- In2Ga4PAs5 [Pmm2]: HSE volume per atom 24 Å³/atom
- CaOCl [C2/m]: MACE-MPA-0+D3(BJ) (machine-learned potential) volume per atom 19 Å³/atom
- Zn2Y2Cu2As3P [Cm], ε_biax = -1% in the (001) plane: HSE volume per atom 19 Å³/atom
- TaAsP [P-1]: HSE volume per atom 17 Å³/atom
- NiAs-type ScTe, ε_biax = +2% in the (11-20) plane: HISS volume per atom 26 Å³/atom
- CS2 [R-3c]: HSE06+D3(BJ) volume per atom 26 Å³/atom
- AlAsO4 [F-43m]: HSE (remark: doubtful: two programs disagree under PBEsol) volume per atom 20 Å³/atom; vs experiment: AlAsO4 (P3121): volume 13.66 Å³/atom (diffraction)
- zinc-blende SnC [F-43m]: GGA-PBEsol volume per atom 16 Å³/atom
- MoSi2-type Ti2Pd [I4/mmm], +0.75% biaxial strain in the (110) plane: r²SCAN volume per atom 16 Å³/atom; vs experiment: unstrained Ti2Pd (I4/mmm): volume 16.00 Å³/atom (diffraction)
- KRhTe2 [P-3m1]: GGA-PBEsol volume per atom 28 Å³/atom
- Y2ZrScP2 [Immm]: GGA-PBEsol volume per atom 20 Å³/atom
- BaZn2AlSi [Fmm2]: r2SCAN+SOC volume per atom 21 Å³/atom
- Ga4P2AsSb [P3m1]: r²SCAN volume per atom 23 Å³/atom
- MgNb2Ni3 [P4/mmm]: HSE volume per atom 14 Å³/atom
- CaInAlTe4 [P4/nbm]: r2SCAN+D4 volume per atom 33 Å³/atom
- CdSe [R-3m]: r2SCAN+rVV10 volume per atom 30 Å³/atom; vs experiment: CdSe (P63mc): volume 28.05 Å³/atom (diffraction)
- CaLaAl2Si2 [C2/m]: vdW-DF3-opt2 volume per atom 22 Å³/atom
- α-GeSe [Pnma], ε_[010] = +1%, uniaxial: LDA volume per atom 22 Å³/atom; vs experiment: unstrained GeSe (Pnma): volume 22.91 Å³/atom (diffraction)
- IrCu4Al5 [P4/m]: OFR2 volume per atom 13 Å³/atom
- antiperovskite Sr3NSb: GGA-PBEsol volume per atom 27 Å³/atom
- BeGaAlTe4 [I-4], ε_biax = +0.8% in the (001) plane: PET-MAD-S 1.6+D3(BJ) (machine-learned potential) volume per atom 29 Å³/atom
- Pt [Fm-3m]: GFN1-xTB (tight binding) volume per atom 17 Å³/atom; vs experiment: volume 15.09 Å³/atom (diffraction)
- WRuIrRh [F222]: HSE volume per atom 14 Å³/atom
- InMoO4F [C2/m], ε_[001] = -1.5%, uniaxial: r²SCAN volume per atom 17 Å³/atom